Simulation summary

According to LDA, Sn2AsI (R-3m) (at 3 GPa) has a lattice parameter a of 4.150 Å, a c of 21.81 Å, a crystallographic density D_x of 6.728 g/cm3, an average nearest-neighbor distance of 2.916 Å, a minimum first-shell distance around Sn of 2.811 Å and a maximum distance from Sn to its first-shell neighbors of 2.811 Å. At the PBE level, orthorhombic TaWO4 (Cmmm) shows a lattice parameter a of 7.057 Å, a lattice constant b of 7.095 Å, a c of 2.786 Å, a crystallographic density D_x of 10.21 g/cm3 and an average nearest-neighbor distance of 2.007 Å. According to PBE, AlBN2 (P3m1) (at 20 GPa) has a lattice parameter a of 2.786 Å, a c of 9.215 Å, a crystallographic density D_x of 3.528 g/cm3, an average nearest-neighbor distance of 1.633 Å, a minimum first-shell distance around B of 1.500 Å and a maximum distance from B to its first-shell neighbors of 1.686 Å. According to PBE, hexagonal Ni8In3Bi (P-6m2) has a lattice parameter a of 4.350 Å, a c of 10.63 Å, a crystallographic density D_x of 9.754 g/cm3, an average nearest-neighbor distance of 2.542 Å, a minimum first-shell distance around In of 2.511 Å and a maximum distance from In to its first-shell neighbors of 2.830 Å. At the PBE level, monoclinic ordered Ge0.25Si0.75C (Cm) shows a lattice parameter a of 9.886 Å, a lattice constant b of 2.863 Å, a c of 6.682 Å, a crystallographic density D_x of 3.743 g/cm3, an average nearest-neighbor distance of 1.804 Å and a conventional unit cell angle β of 106.0 deg. At the PBEsol level, monoclinic ordered Zr0.2Ti0.8N (C2/m) shows a lattice parameter a of 10.05 Å, a lattice constant b of 3.025 Å, a c of 7.428 Å, a crystallographic density D_x of 5.957 g/cm3, an average nearest-neighbor distance of 2.085 Å and a conventional unit cell angle β of 119.4 deg. At the PBE level, tetragonal TaRu2Al (P4/mmm) shows a lattice parameter a of 3.118 Å, a c of 6.095 Å, a crystallographic density D_x of 11.49 g/cm3 and an average nearest-neighbor distance of 2.672 Å. According to PBE, trigonal Ga5AlP6 (P3m1) (+0.5% uniaxial strain along [1-100]) has a lattice parameter a of 3.894 Å, a c of 19.17 Å, a crystallographic density D_x of 3.716 g/cm3, an average nearest-neighbor distance of 2.382 Å, a minimum first-shell distance around P of 2.379 Å and a maximum distance from P to its first-shell neighbors of 2.394 Å. At the r2SCAN level, tetragonal Th3Al2 (P4/mbm) (+1.5% biaxial strain in the (001) plane) shows a lattice parameter a of 8.724 Å, a c of 3.668 Å, a crystallographic density D_x of 8.922 g/cm3, an average nearest-neighbor distance of 3.062 Å, a minimum first-shell distance around Th of 3.134 Å and a maximum distance from Th to its first-shell neighbors of 3.685 Å. As measured, unstrained Th3Al2 (P4/mbm) has a density of 8.945 g/cm³ (X-ray density). As measured, unstrained Th3Al2 (U3Si2 type, P4/mbm) has a = 8.125, c = 4.217 Å. According to r2SCAN, monoclinic Ge3C (C2/m) (-2% biaxial strain in the (010) plane) has a lattice parameter a of 7.173 Å, a lattice constant b of 7.414 Å, a c of 6.015 Å, a crystallographic density D_x of 5.853 g/cm3, an average nearest-neighbor distance of 1.916 Å and a minimum first-shell distance around Ge of 2.015 Å. At the PBEsol level, cubic MgLiSn (F-43m) (+2% uniaxial strain along [111]) shows a lattice parameter a of 6.365 Å, a crystallographic density D_x of 3.864 g/cm3, an average nearest-neighbor distance of 2.749 Å, a minimum first-shell distance around Li of 2.749 Å, a maximum distance from Li to its first-shell neighbors of 2.779 Å and an average transverse strain of -0.495 %. At the PBE level, orthorhombic Sr2OI2 (Ibam) (+1% biaxial strain in the (100) plane) shows a lattice parameter a of 7.612 Å, a lattice constant b of 13.17 Å, a c of 6.608 Å, a crystallographic density D_x of 4.462 g/cm3, an average nearest-neighbor distance of 2.817 Å and a minimum first-shell distance around Sr of 2.402 Å. When Sr2OI2 (Ibam) is measured, a = 7.412 Å (X-ray diffraction, on the paper's own axes).